Within PBE+D3(BJ), a sheet of NbS2 (two layers, turned 180°, S over S) is found to have a calculated band gap of 0.00 eV.

FeMnB$_2$ in Pmn2$_1$ was studied in PBEsol, where its net magnetic moment equals 0.79 μB/atom. When FeMnB2 (alloy, Pnma) is measured, the saturation moment per atom is 0.6816 μB (magnetometry).

A 2D slab of Sb$_2$SeTe$_2$ (bilayer, 180° twist, Se on top of Te) was studied in HSE06@PBE (remark: doubtful), where its ionization energy equals 4.49 eV.

LaLuTa2O8 in C2 (1 + 1 superlattice) was studied in SCAN, where its hole mass (harmonic mean over directions) equals 1.918 m_e.

Within PET-OMat-S (machine-learned potential), α-Ta is found to have a volume of 18.2 Å³/atom. When it is measured, the volume is 18.06 Å³/atom (diffraction).

Within PBEsol, GaPO4 in I-4 is found to have a mean electron effective mass of 0.56 m_e.

4H-ZnS in P6$_3$mc was studied in PBEsol, where its hole mass (harmonic mean over directions) equals 0.390 m_e. In experiments on ZnS (phase not stated), the hole mass is 0.59 m_e.

MnFeNi in I4mm was studied in PET-OMat-S (machine-learned potential), where its bulk modulus equals 96 GPa.

Within rSCAN, MgZnCd$_2$Te$_4$ in Pmm2 (superlattice, 1/1 stacking) (remark: doubtful: it includes the strain energy of another functional's geometry) is found to have a formation energy of -0.67 eV/atom.

Within mBJ, CdHg$_2$Zn$_3$Se$_3$S$_3$ in Cm (superlattice, 1/1 stacking) is found to have a hole mass (harmonic mean over directions) of 0.399 m_e.

tetragonal BaO$_2$ in I4/mmm was studied in r2SCAN, where its mean electron effective mass equals 0.57 m_e.

Within PBEsol, CsNaAu2 in P4/mmm is found to have a density of states within about 0.4 eV of the Fermi level of 0.091 states/eV per atom.

Within HSE06, a sheet of InSe is found to have an electron affinity of 4.06 eV.

Within PET-OMat-S (machine-learned potential), FeNi2 in P-6m2 is found to have a shear modulus (Hill average) of 77.65 GPa, a Young's modulus (Hill average) of 201.1 GPa, an elastic constant C11 of 275.9 GPa, an elastic constant C12 of 129.5 GPa, an elastic constant C13 of 82.19 GPa and an elastic constant C33 of 332.4 GPa.

A 2D slab of WS$_2$ was studied in PBEsol, where its ionization energy equals 5.74 eV.

CuAu-ordered GaInP$_2$ in P$\bar{4}$m2 was studied in PBE, where its volume equals 23.5 Å³/atom.